At the HSE06 hybrid DFT level, ZnGa2Se4 (P-42m) shows a theoretical lowest direct band-gap energy E_dir of 2.148 eV. Experiment gives ZnGa2Se4 (defective stannite, I-42m) a band gap of 2.44 eV (single crystal, 0 K, temperature-dependent optical absorption).
At the MACE-MPA-0 (machine-learned potential) level, YCoGa₂ (Cmcm, no. 63) shows a ΔEf of -0.56 eV/atom.
At the HSE06 hybrid DFT level, Sr₂TiZrO₆ (C2/m, no. 12) shows a mass density of 5.320 g/cm3, a ⟨dNN⟩ of 2.087 Å, an a-axis length of 9.776 Å, a b of 5.657 Å, a lattice parameter c of 5.680 Å and a ∠(a, c) of the conventional cell of 125.4 deg.
According to HSE06 hybrid DFT, Ir3Cu (P4/mmm) has a ΔEf of 0.10 eV/atom.
At the r2SCAN meta-GGA level, HfTaSi (Ima2, no. 46) (with the lattice vectors of HfZrSi) (remark: without LO-TO splitting) shows a highest optical phonon frequency at Γ of 335 cm^-1.
At the HSE06 hybrid DFT level, full-Heusler Co₂FeAl shows a mean atomic volume of 11.5 Å³/atom.
At the HISS level, Al₃Ga₂Sb₂As₃ (Cm, no. 8) shows a theoretical band gap of 1.73 eV.
At the HSE06 hybrid DFT level, YInSc2Te2 (P4mm) shows a mean atomic volume of 26.5 Å³/atom.
At the HSE06 hybrid DFT level, Ag₂SbGaO₄ (P3̄m1, no. 164) shows a theoretical lowest direct band-gap energy E_dir of 1.925 eV, a Voigt–Reuss–Hill shear modulus of 26.26 GPa, a Hill Young's modulus EH of 73.11 GPa, a C11 of 130.6 GPa, a C12 of 75.37 GPa and a C13 of 89.33 GPa.
According to r2SCAN meta-GGA, MgCdZn2S4 (R3m) (-1.2% uniaxial strain along [11-20]) has a static relative permittivity of 8.2.
According to PET-OMat-S (machine-learned potential), B2 NiMn (Pm3̄m, no. 221) (uniaxially strained by -1.6% along [110]) has a wavenumber of the lowest-lying optical phonon at the Brillouin zone centre (negative if imaginary) of 238.5 cm^-1.
According to r2SCAN meta-GGA, Ca₅Mg (P6̄m2, no. 187) has a ΔEf of 0.04 eV/atom.